Calculated properties

* tetragonal ZrSiC2 in P4/mmm: DFT (r2SCAN) formation energy 0.19 eV atom⁻¹
* monoclinic NiAuSn6Bi2 in C2: r2SCAN+rVV10 formation energy 0.01 eV atom⁻¹
* monoclinic CaMgZn4As4 in P2/m: PET-MAD-S 1.6+D3(BJ) (machine-learned potential) formation energy -0.62 eV atom⁻¹
* monoclinic ordered Hf0.5Ti0.5O2 in Cm: PW91 (remark: doubtful: it includes the strain energy of another functional's geometry) formation energy -3.25 eV atom⁻¹; vs experimental value: HfTiO4 (orthorhombic alpha-PbO2 type, disordered, Pbcn): formation enthalpy -2034 kJ/mol, or -3.513 eV/atom (powder, 298 K, oxide-melt solution calorimetry with tabulated oxide enthalpies)
* trigonal ordered WS1.5Se0.5 in P-3m1: DFT-PBE (remark: doubtful: it includes the strain energy of another functional's geometry) formation energy -0.80 eV atom⁻¹
* ThCr2Si2-type SrPd2Sb2 in I4/mmm: MACE-MPA-0 (machine-learned potential) formation energy -0.75 eV atom⁻¹
* SnGeF8 in C2/m: DFT (LDA) formation energy -2.53 eV atom⁻¹
* hexagonal ordered Na0.5Li0.5Se in P-6m2: MS2 (remark: doubtful: it includes the strain energy of another functional's geometry) formation energy -0.91 eV atom⁻¹
* orthorhombic ordered NiGe0.5Si0.5 in Pmc21: optB86b-vdW (remark: doubtful: it includes the strain energy of another functional's geometry) formation energy -0.39 eV atom⁻¹
* orthorhombic ScHf2Nb in Pmm2: DFT-PBEsol (remark: doubtful: it includes the strain energy of another functional's geometry) formation energy 0.11 eV atom⁻¹
* monoclinic In3Au5O4 in C2/m: revTPSS (remark: doubtful: it includes the strain energy of another functional's geometry) formation energy -0.08 eV atom⁻¹
* rhombohedral HfWTi3C5 in R3m: PET-OMAD-S (machine-learned potential) formation energy -0.76 eV atom⁻¹